Computed values

Y3InO (Pm-3m)
functional: MACE-MPA-0 (machine-learned potential)
minimum optical phonon frequency ω_min at the Γ point (imaginary modes negative): 113.1 1/cm

Ag (Im-3m)
functional: PBE
volumetric mass density: 9.947 g cm⁻³
mean NN distance: 2.860 Å
a: 3.302 Å
average of the 8 shortest interatomic distances from the Ag site: 2.860 Å
expt.: Ag (Fm-3m): density = 10.5 g/cm³ (pure)

WSSe (P6̄m2, #187)
functional: optB88-vdW
calculated E_gap: 0.71 eV
expt.: WSSe (P3m1): optical gap = 1.9 eV (film, 1 layer, 0 K, photoluminescence)

Cd4SeTe3 (P-4m2)
functional: MACE-MPA-0 (machine-learned potential)
formation enthalpy: -0.52 eV atom⁻¹

Si7C (P-43m), +0.8% biaxial strain in the (111) plane
functional: PBEsol
density of states within about 0.2 eV of the Fermi energy: 0.062 states/eV per atom
E(ε) − E(0): 1.726 meV/atom
mean in-plane stress (negative in compression): 1.984 GPa

Y10MnCd3 (P63/mmc)
functional: PBE
a: 9.572 Å
cell parameter along the c axis: 9.909 Å

wurtzite InAs (P63mc), +2% biaxial strain in the (0001) plane
functional: PBEsol
out-of-plane strain ε⊥ for the (0001) orientation: -1.142 %

Sb₄S₃Se₃ (Pmc2₁, #26)
functional: PBE+D3(BJ)
distance from sulfur to the furthest atom in its first coordination sphere: 2.683 Å

Al3AsSb2 (I-4m2)
functional: PBEsol
volume per atom: 27.0 Å^3/atom

Al₂SeS (R3m, #160)
functional: PBE+D3(BJ)
formation enthalpy: -0.78 eV atom⁻¹

Hf₂ZrS₂Se₄, two-dimensional structure
functional: PBE
electron affinity χ: 5.08 eV

Y₃Co₂Ge₂ (Pbcm, #57)
functional: PBE
maximum local spin moment: 0.000 Bohr magnetons